First-principles data

compound & space group & system & measured & theory & remark & total (electronic + ionic) dielectric constant \\
\hline
BNbO4 & F-43m & - & - & SOGGA11 & - & 5.5 \\
Zn4SSe3 & P3m1 & -0.5% biaxial strain in the (0001) plane & - & r2SCAN meta-GGA & - & 9.0 \\
SrTiO3 & No. 11 & -1.5% uniaxial strain along [001] & unstrained SrTiO3 (Pm-3m): static permittivity = 310 (293 K) & DFT (PBEsol) & - & 10.4 \\
C & Fd-3m & +2.4% uniaxial strain along [111], other dimensions held & unstrained C (diamond, Fd-3m): static permittivity = 5.7 (CVD) & r2SCAN+D4 & - & 5.8 \\
Ga3SiCN3 & No. 6 & - & - & r2SCAN+D3(BJ)-ATM & - & 10.0 \\
RbMgN3O6 & No. 146 & on the lattice of CsMgN3O6 & - & r2SCAN meta-GGA & - & 6.9 \\
BaTaNO2 & No. 99 & - & BaTaNO2 (alloy, Pm-3m): static permittivity = 220 (film, low-frequency dielectric measurement) & DFT (PBEsol) & doubtful & 48.5 \\
MgInAlO4 & No. 160 & - & - & DFT (PBEsol) & - & 8.9 \\